DFT results

KBH4 (P42/nmc) by PBEsol → formation energy from the elements -0.40 eV/atom; vs experimental value: KBH4 (Fm-3m): formation enthalpy -220 kJ/mol
MgB4 (Pnma, orthorhombic) by r2SCAN → formation energy from the elements -0.17 eV/atom; vs experimental value: formation enthalpy -25.1 kcal/mol (298 K, high-temperature equilibrium)
spinel LiTi2O4 (Fd-3m) by BEEF-vdW → calculated E_gap 0.00 eV
1T-GeI2, on the r2SCAN+rVV10 structure by evGW0 → calculated E_g^dir 3.01 eV; vs experimental value: band gap 2.59 eV (optical measurement)
LuAg2 (I4/mmm) by vdW-DF3-opt2 → average volume per atom 19.9 A^3/atom
CuFeSe2 (P-42m, tetragonal) by MS2 (remark: in its own antiferromagnetic order) → magnetic moment 0.00 μB per atom
SrHI3O9 (P21/c, monoclinic), on the r2SCAN structure by an optimally tuned hybrid with spin-orbit coupling → calculated E_gap 5.53 eV
NbI5 (P-1, triclinic) by r2SCAN+D4 → average volume per atom 39.8 A^3/atom; vs experimental value: volume 37.95 Å³/atom (diffraction)
Rb2Cu2TiS4 (P42/mcm, tetragonal) by RPBE → average volume per atom 25.3 A^3/atom; vs experimental value: volume 22.95 Å³/atom (153 K, diffraction)
ErAu (Pm-3m, cubic) by rev-vdW-DF2 → unit cell dimension a 3.535 Å; vs experimental value: a = 3.535 Å (diffraction)
CoB (Pnma) by r2SCANh → unit cell dimension a 5.062 Å, length of lattice vector b 3.045 Å, c lattice constant 3.863 Å; vs experimental value: a = 5.25, b = 3.042, c = 3.956 Å (powder X-ray diffraction, on the paper's own axes)
CuSiO3·H2O (R-3) by PBEsol → calculated E_gap 0.85 eV; vs experimental value: band gap 3.8 eV (rhombohedral dioptase, hexahydrate, powder, 300 K, UV-VIS reflectance)
UO (Fm-3m) by revTPSS → magnetic moment 0.95 μB per atom
Mg2Pb (Fm-3m) by OFR2 → average volume per atom 25.9 A^3/atom; vs experimental value: volume 26.62 Å³/atom (diffraction)
IrSn2 (Fm-3m) by PBEsol → average volume per atom 21.3 A^3/atom; vs experimental value: volume 21.22 Å³/atom (diffraction)
delafossite AgInO2 (R-3m, rhombohedral) by rVV10 → formation energy from the elements -1.17 eV/atom